DFT results

Calculations on C4H5F3O3 (P-1, triclinic) (pressure: 4.5 GPa) with r2SCAN+D4 yield a volume per atom of 8.0 Å^3/atom. In the lab, C4H5F3O3 (P-1) at ambient pressure shows a volume of 9.98 Å³/atom (100 K, diffraction). Calculations on tantalum monophosphide (TaP) (Cmcm, orthorhombic) ((001) plane strained biaxially by +2%) with r2SCAN (remark: doubtful: two programs disagree under PBEsol) yield an extinction coefficient k at 589 nm of 2.567.